Simulation summary

ordered Mg0.5Hg0.5S (P-4m2) was studied in PBEsol on HSE06 bands with spin–orbit coupling (remark: doubtful), where its electron mobility averaged over all directions at 300 K equals 209.2 cm²/Vs, its μe in the basal plane at 300 K equals 207.6 cm²/Vs, its electron mobility parallel to c at 300 K equals 212.5 cm²/Vs, its electron mobility parallel to the applied stress at 300 K equals 212.5 cm²/Vs and its average electron mobility perpendicular to the stress at 300 K equals 207.6 cm²/Vs.
In the lab, unstrained ZnO (zincite, P63mc) shows an electron mobility of 200 cm²/(V s) (lattice mobility). Within PBEsol on HSE06 bands with spin–orbit coupling, ZnO (F-43m) (-1% biaxial strain parallel to (111)) is found to have an electron mobility averaged over all directions at 300 K of 301.4 cm²/Vs, a mean mobility of electrons parallel to the strained plane at T = 300 K of 293.9 cm²/Vs and an electron mobility μ⊥ (perpendicular to the strained plane, T = 300 K) of 316.5 cm²/Vs.
Within PBEsol on HSE06 bands with spin–orbit coupling, ordered Ge0.5Si0.5C (P-6m2) ([11-20], [0001] shear strain component = +2.25%) is found to have an electron mobility averaged over all directions at 300 K of 154.0 cm²/Vs and a hole mobility μh at 300 K (averaged over directions) of 48.46 cm²/Vs.
Within PBEsol on HSE06 bands with spin–orbit coupling, BPSe4 (I-4) is found to have an electron mobility averaged over all directions at 300 K of 65.83 cm²/Vs, a μe in the basal plane at 300 K of 61.65 cm²/Vs, an electron mobility parallel to c at 300 K of 74.19 cm²/Vs, a hole mobility μh at 300 K (averaged over directions) of 270.6 cm²/Vs, a μh (⊥ c, 300 K) of 241.7 cm²/Vs and a μh (∥ c, 300 K) of 328.2 cm²/Vs.
As measured, AlP (zincblende, F-43m) at ambient pressure has an electron mobility of 80 cm²/(V s) (300 K, high-purity). zinc-blende AlP (F-43m) (at 8 GPa) was studied in PBEsol on HSE06 bands with spin–orbit coupling, where its electron mobility averaged over all directions at 300 K equals 638.0 cm²/Vs and its hole mobility μh at 300 K (averaged over directions) equals 99.68 cm²/Vs.
As measured, SnS2 (P-3m1) has an electron mobility of 46 cm²/(V s) (single crystal, 298 K, n-type, vapor transport, annealed 500 C in <1 atm sulfur), an electron mobility of 51.5 cm²/(V s) (295 K, Hall mobility, highest value in a review's table) and an electron mobility of 46 cm²/(V s) (single crystal, 298 K, n-type, vapor transport, annealed 500 C in sulfur). Within PBEsol on HSE06 bands with spin–orbit coupling, 2H-SnS2 (P-3m1) is found to have an electron mobility averaged over all directions at 300 K of 74.59 cm²/Vs, a μe in the basal plane at 300 K of 79.14 cm²/Vs, an electron mobility parallel to c at 300 K of 65.51 cm²/Vs, a hole mobility μh at 300 K (averaged over directions) of 17.61 cm²/Vs, a μh (⊥ c, 300 K) of 6.043 cm²/Vs and a μh (∥ c, 300 K) of 40.73 cm²/Vs.
ordered Mg0.5Zn0.5O (R-3m) (+0.8% uniaxial strain parallel to [1-100]) was studied in PBEsol on HSE06 bands with spin–orbit coupling, where its electron mobility averaged over all directions at 300 K equals 231.8 cm²/Vs, its electron mobility parallel to the applied stress at 300 K equals 217.7 cm²/Vs and its average electron mobility perpendicular to the stress at 300 K equals 238.8 cm²/Vs.
antifluorite Ca2Si was studied in PBEsol on HSE06 bands with spin–orbit coupling, where its electron mobility averaged over all directions at 300 K equals 144.4 cm²/Vs.
Within PBEsol on HSE06 bands with spin–orbit coupling, Sc2InN3 (P-3m1) is found to have an electron mobility averaged over all directions at 300 K of 192.4 cm²/Vs, a μe in the basal plane at 300 K of 200.5 cm²/Vs, an electron mobility parallel to c at 300 K of 176.2 cm²/Vs, a hole mobility μh at 300 K (averaged over directions) of 203.7 cm²/Vs, a μh (⊥ c, 300 K) of 248.4 cm²/Vs and a μh (∥ c, 300 K) of 114.2 cm²/Vs.
Within PBEsol on HSE06 bands with spin–orbit coupling, ordered Sc0.5Ga0.5N (P3m1) (-2% biaxial strain parallel to (0001)) is found to have an electron mobility averaged over all directions at 300 K of 733.0 cm²/Vs, a mean mobility of electrons parallel to the strained plane at T = 300 K of 871.5 cm²/Vs, an electron mobility μ⊥ (perpendicular to the strained plane, T = 300 K) of 456.1 cm²/Vs, a hole mobility μh at 300 K (averaged over directions) of 13.50 cm²/Vs, an average hole mobility in the strained plane at 300 K of 19.22 cm²/Vs and a mobility of holes along the normal to the strained plane at T = 300 K of 2.062 cm²/Vs.
GaB2N2P (I-4m2) (+3.6% biaxial strain in the (001) plane) was studied in PBEsol on HSE06 bands with spin–orbit coupling, where its electron mobility averaged over all directions at 300 K equals 81.07 cm²/Vs, its mean mobility of electrons parallel to the strained plane at T = 300 K equals 107.8 cm²/Vs, its electron mobility μ⊥ (perpendicular to the strained plane, T = 300 K) equals 27.58 cm²/Vs, its hole mobility μh at 300 K (averaged over directions) equals 63.08 cm²/Vs, its average hole mobility in the strained plane at 300 K equals 72.41 cm²/Vs and its mobility of holes along the normal to the strained plane at T = 300 K equals 44.43 cm²/Vs.
Within PBEsol on HSE06 bands with spin–orbit coupling, YScAlN3 (P3m1) is found to have an electron mobility averaged over all directions at 300 K of 490.1 cm²/Vs, a μe in the basal plane at 300 K of 491.7 cm²/Vs, an electron mobility parallel to c at 300 K of 486.9 cm²/Vs, a mean mobility of electrons parallel to the strained plane at T = 300 K of 491.7 cm²/Vs, an electron mobility μ⊥ (perpendicular to the strained plane, T = 300 K) of 486.9 cm²/Vs and a hole mobility μh at 300 K (averaged over directions) of 308.1 cm²/Vs.
ordered In0.5Al0.5N (P3m1) was studied in PBEsol on HSE06 bands with spin–orbit coupling, where its electron mobility averaged over all directions at 300 K equals 898.3 cm²/Vs, its μe in the basal plane at 300 K equals 863.6 cm²/Vs, its electron mobility parallel to c at 300 K equals 967.6 cm²/Vs, its hole mobility μh at 300 K (averaged over directions) equals 34.57 cm²/Vs, its μh (⊥ c, 300 K) equals 44.15 cm²/Vs and its μh (∥ c, 300 K) equals 15.42 cm²/Vs.
Measurements on ZnTe (F-43m) find a hole mobility of 0.01 m²/(V s) (300 K, p-type). Measurements on unstrained ZnTe (sphalerite, F-43m) find an electron mobility of 340 cm²/(V s) (298 K). ZnTe (F-43m) (-1% biaxial strain in the (001) plane) was studied in PBEsol on HSE06 bands with spin–orbit coupling, where its electron mobility averaged over all directions at 300 K equals 1470 cm²/Vs, its mean mobility of electrons parallel to the strained plane at T = 300 K equals 1473 cm²/Vs, its electron mobility μ⊥ (perpendicular to the strained plane, T = 300 K) equals 1464 cm²/Vs, its hole mobility μh at 300 K (averaged over directions) equals 204.8 cm²/Vs, its average hole mobility in the strained plane at 300 K equals 221.3 cm²/Vs and its mobility of holes along the normal to the strained plane at T = 300 K equals 171.9 cm²/Vs.
Within PBEsol on HSE06 bands with spin–orbit coupling, beta-HGaO2 (Pmn21) is found to have an electron mobility averaged over all directions at 300 K of 180.6 cm²/Vs.
Within PBEsol on HSE06 bands with spin–orbit coupling, B3 BeSe (-1.5% biaxial strain parallel to (001)) is found to have an electron mobility averaged over all directions at 300 K of 672.5 cm²/Vs, a mean mobility of electrons parallel to the strained plane at T = 300 K of 572.7 cm²/Vs, an electron mobility μ⊥ (perpendicular to the strained plane, T = 300 K) of 872.0 cm²/Vs, a hole mobility μh at 300 K (averaged over directions) of 430.2 cm²/Vs, an average hole mobility in the strained plane at 300 K of 452.9 cm²/Vs and a mobility of holes along the normal to the strained plane at T = 300 K of 384.7 cm²/Vs.
As measured, unstrained ZnS (cubic, F-43m) has a hole mobility of 0.001 m²/(V s) (298 K). As measured, unstrained ZnS (phase not stated) has an electron mobility of 180 cm²/(V s) (300 K, high purity). 2H-ZnS (-0.5% uniaxial strain parallel to [0001]) was studied in PBEsol on HSE06 bands with spin–orbit coupling, where its electron mobility averaged over all directions at 300 K equals 461.3 cm²/Vs, its electron mobility parallel to the applied stress at 300 K equals 469.2 cm²/Vs, its average electron mobility perpendicular to the stress at 300 K equals 457.3 cm²/Vs, its hole mobility μh at 300 K (averaged over directions) equals 40.41 cm²/Vs, its hole mobility along the stress direction at 300 K equals 31.88 cm²/Vs and its mean hole mobility transverse to the applied stress at 300 K equals 44.67 cm²/Vs.
Experiment gives SiC (F-43m) an electron mobility of 980 cm²/(V s) (3C, 1e+16 carriers per cm³, 300 K, Hall mobility, n-type) and a hole mobility of 40 cm²/(V s) (3C, 300 K, maximum). 3C-SiC (F-43m) was studied in PBEsol on HSE06 bands with spin–orbit coupling, where its electron mobility averaged over all directions at 300 K equals 2053 cm²/Vs, its mean mobility of electrons parallel to the strained plane at T = 300 K equals 2053 cm²/Vs, its electron mobility μ⊥ (perpendicular to the strained plane, T = 300 K) equals 2053 cm²/Vs, its hole mobility μh at 300 K (averaged over directions) equals 168.0 cm²/Vs, its average hole mobility in the strained plane at 300 K equals 168.0 cm²/Vs and its mobility of holes along the normal to the strained plane at T = 300 K equals 168.0 cm²/Vs.
Measurements on BeTe (F-43m) find a hole mobility of 20 cm²/(V s) (zincblende, 298 K). B3 BeTe was studied in PBEsol on HSE06 bands with spin–orbit coupling, where its electron mobility averaged over all directions at 300 K equals 457.5 cm²/Vs and its hole mobility μh at 300 K (averaged over directions) equals 621.5 cm²/Vs.
Within PBEsol on HSE06 bands with spin–orbit coupling, ScAlN2 (P3m1) (+0.8% biaxial strain in the (0001) plane) is found to have an electron mobility averaged over all directions at 300 K of 314.3 cm²/Vs, a mean mobility of electrons parallel to the strained plane at T = 300 K of 393.5 cm²/Vs and an electron mobility μ⊥ (perpendicular to the strained plane, T = 300 K) of 155.7 cm²/Vs.
In experiments on InP (F-43m), the electron mobility is 4500 cm²/(V s) (zincblende, 300 K) and the hole mobility is 150 cm²/(V s) (295 K). Within PBEsol on HSE06 bands with spin–orbit coupling, InP is found to have an electron mobility averaged over all directions at 300 K of 3679 cm²/Vs and a hole mobility μh at 300 K (averaged over directions) of 167.0 cm²/Vs.
Within PBEsol on HSE06 bands with spin–orbit coupling, Al2GaN3 (I4/mmm) is found to have an electron mobility averaged over all directions at 300 K of 314.4 cm²/Vs, a μe in the basal plane at 300 K of 343.1 cm²/Vs, an electron mobility parallel to c at 300 K of 257.1 cm²/Vs, a mean mobility of electrons parallel to the strained plane at T = 300 K of 300.1 cm²/Vs, an electron mobility μ⊥ (perpendicular to the strained plane, T = 300 K) of 343.1 cm²/Vs and a hole mobility μh at 300 K (averaged over directions) of 137.0 cm²/Vs.
Within PBEsol on HSE06 bands with spin–orbit coupling, AlH3 (R-3c) (pressure: 10 GPa) is found to have an electron mobility averaged over all directions at 300 K of 436.5 cm²/Vs, a μe in the basal plane at 300 K of 235.3 cm²/Vs, an electron mobility parallel to c at 300 K of 839.0 cm²/Vs, a hole mobility μh at 300 K (averaged over directions) of 132.4 cm²/Vs, a μh (⊥ c, 300 K) of 135.1 cm²/Vs and a μh (∥ c, 300 K) of 127.2 cm²/Vs.
Within PBEsol on HSE06 bands with spin–orbit coupling, ordered ZnS0.5Te0.5 (P-4m2) is found to have an electron mobility averaged over all directions at 300 K of 525.4 cm²/Vs, a μe in the basal plane at 300 K of 503.8 cm²/Vs, an electron mobility parallel to c at 300 K of 568.7 cm²/Vs, a mean mobility of electrons parallel to the strained plane at T = 300 K of 503.8 cm²/Vs, an electron mobility μ⊥ (perpendicular to the strained plane, T = 300 K) of 568.7 cm²/Vs and a hole mobility μh at 300 K (averaged over directions) of 184.6 cm²/Vs.